{"compound": "CdCl2", "space_group": "P-4m2", "experimental value": "CdCl2 (R-3m): band gap 6.4 eV (single crystal, near-normal-incidence reflectance)", "method": "GW (G0W0 from LDA)", "calculated bandgap [eV]": 5.18}
{"compound": "MoSnO4", "space_group": "No. 65", "method": "DFT-r2SCAN", "remark": "doubtful: so small a gap may close between the k-points", "calculated bandgap [eV]": 0.04}
{"compound": "PbSi4C3Ge2", "space_group": "P3m1", "method": "rSCAN", "calculated bandgap [eV]": 0.00}
{"compound": "Mg2SiO4", "space_group": "P-3m1", "experimental value": "Mg2SiO4 (forsterite, Pnma): band gap 8.7 eV (300 K, normal-incidence specular reflectance)", "method": "HSE06@PBE", "calculated bandgap [eV]": 6.60}
{"compound": "Li2TaNbO6", "space_group": "R-3", "method": "PBE0@PBE", "calculated bandgap [eV]": 5.49}
{"compound": "NbTiO4", "space_group": "No. 119", "system": "keeping the NbWO4 lattice", "method": "BLYP", "calculated bandgap [eV]": 0.00}
{"compound": "antifluorite rubidium telluride", "space_group": "No. 225", "experimental value": "Rb2Te (phase not stated): band gap 3.3 eV", "method": "PBE0", "calculated bandgap [eV]": 3.15}
{"compound": "indium monotelluride", "space_group": "No. 160", "experimental value": "InTe (tetragonal TlSe-type, I4/mcm): band gap 0.4 eV (77 K, scanning tunnelling spectroscopy)", "method": "DFT (LDA)", "calculated bandgap [eV]": 0.16}
{"compound": "NaCl-type lithium bromide", "experimental value": "band gap 7.6 eV", "method": "GW (G0W0 from PBE)", "calculated bandgap [eV]": 7.13}
{"compound": "In6P5As", "space_group": "No. 21", "system": "-1.2% (001) biaxial strain", "method": "DFT-r2SCAN", "calculated bandgap [eV]": 0.89}
{"compound": "alpha-quartz beryllium fluoride", "system": "+1.5% shear, axes [11-20] and [0001]", "method": "HSE06@PBE", "calculated bandgap [eV]": 10.42}
{"compound": "NiPt", "space_group": "No. 221", "experimental value": "Pt0.5Ni0.5 (alloy, disordered fcc, Fm-3m): band gap 0 eV (a metal, no gap)", "method": "LAK", "calculated bandgap [eV]": 0.00}